Simulation summary

Compound; Space group; System; Functional; Remark; Result; experiment
delafossite CuScO2; R-3m; -; SevenNet-l3i5 (machine-learned potential); -; "modulus of rigidity (Hill average) 39.51 GPa; Hill-averaged Young's modulus 107.6 GPa; second-order elastic constant C11 177.4 GPa; second-order elastic constant C12 68.92 GPa; second-order elastic constant C13 96.61 GPa; second-order elastic constant C33 369.6 GPa"; -
CrV₃P₄; Pm; (001) in-plane biaxial strain of +1%; r2SCAN; -; "lattice parameter a 5.491 Å; lattice parameter b 3.186 Å; c 6.021 Å; density 5.183 g/cm3; ⟨dNN⟩ 2.322 Å; minimum first-shell distance around P 2.299 Å"; -
VSn₂PtS₈; P-3m1; -; SCAN; -; net spin moment 0.1 μ_B/atom; -
Hf₂Ni₄ZnAl; P-3m1; -; PBEsol; -; incompressibility 169 GPa; -
UAsTe; P4/nmm; -; r2SCAN; -; net spin moment 0.9 μ_B/atom; UAsTe (I4/mmm): saturation moment per atom = 0.43 μB (magnetization)
Rb₂ZnH₄; I4/mmm; -; BEEF-vdW; doubtful; harmonic average of the effective mass of holes over crystal directions 0.621 m_0; -
SnSiC2; Pmm2; -; LDA; doubtful: it includes the strain energy of another functional's geometry; formation energy per atom 0.7 eV atom⁻¹; -
Ge₇Si₆C₃; R3m; P = 3 GPa; MACE-MPA-0 (machine-learned potential); -; cell volume per atom 17 Å3/atom; -